DFT results

Q: What does MACE-MPA-0 (machine-learned potential) give for ZnSc₂SnN₄ in I4̄?
A: The lowest zone-center optical phonon frequency (negative if imaginary) is 132.7 cm⁻¹.

Q: What does PET-OMAD-S+D3(BJ) (machine-learned potential) give for AuPS₂ in Cm (uniaxial strain ∥ [001]: +2.4%) (remark: without LO-TO splitting)?
A: The highest Γ-point phonon frequency is 623 cm⁻¹.

Q: What does GGA-PBEsol give for BaPt₂As in I4̄2d (uniaxial strain ∥ [110]: -2%)?
A: The energy difference ΔE with respect to the unstrained lattice is 1.097 meV per atom and the uniaxial stress (tension positive) is -0.652 GPa.

Q: What does HSE give for TiAg4Al in Cmmm?
A: The formation energy per atom is 0.00 eV atom⁻¹.

Q: What does HSE give for Sr₂PtCu₃ in R3̄m?
A: The bulk modulus B0 is 63 GPa.

Task: estimate the DFT-LDA result for NbIrNiAl in F4̄3m.
Answer: mean atomic volume 13.8 Å^3/atom

Q: What does GGA-PBEsol give for LuZr₂NbO₈ in I4̄ (remark: without LO-TO splitting)?
A: The highest Γ-point phonon frequency is 771 cm⁻¹.

Q: What does HSE12s give for Cu₃Pt in R3̄m (keeping the Cu₃Ni lattice)?
A: The computed band-gap energy is 0.00 eV.
When unstrained Cu3Pt (disordered fcc (A1), Fm-3m) is measured, the band gap is 0 eV (metallic, no gap).

Task: estimate the r²SCAN result for SrIr₃B₂ in P6/mmm.
Answer: out-of-plane (c-axis) ρλ product 23.29 10⁻¹⁶ Ω m²

Task: estimate the PET-OMAD-S (machine-learned potential) result for BeMgCd₂Te₄ in P4̄2m ((001)-plane biaxial strain: -1.6%).
Answer: energy difference ΔE with respect to the unstrained lattice 2.362 meV per atom and average of the two in-plane principal stresses (tension taken as positive) -0.802 GPa

Task: estimate the PET-OMat-S (machine-learned potential) result for α-Sr2VO4 in I4/mmm (+1% biaxial strain in the (001) plane).
Answer: mean atomic volume 14.0 Å^3/atom
In the lab, unstrained Sr2VO4 (I4/mmm) shows a volume of 13.22 Å³/atom (diffraction).

Q: What does GFN1-xTB (tight binding) give for zinc blende SiGe (uniaxial strain ∥ [110]: +0.5%)?
A: The energy difference ΔE with respect to the unstrained lattice is 0.153 meV per atom and the uniaxial stress (tension positive) is 0.519 GPa.